r2SCAN gives MgCd(NO2)4·2H2O in C2/c an atomic volume of 11.8 Å^3/atom. Experimentally, MgCd(NO2)4·2H2O (C2/c) has a volume of 11.95 Å³/atom (diffraction). r2SCAN predicts that HfTiMoZn in P4mm has an atomic volume of 17.0 Å^3/atom. r2SCAN gives LuBiO3 in R-3 an atomic volume of 14.9 Å^3/atom. r2SCAN predicts that Rb3Hg2Cl2F5 in I4/mmm has an atomic volume of 22.0 Å^3/atom. r2SCAN predicts that Au4Ge in P4/nbm has an atomic volume of 18.6 Å^3/atom. r2SCAN gives Sr2YRhO6 in Fm-3m an atomic volume of 13.8 Å^3/atom. r2SCAN predicts that Rh3Cu in I4/mmm has an atomic volume of 13.2 Å^3/atom. r2SCAN gives Y4PdCu3 in Pmm2 an atomic volume of 21.8 Å^3/atom.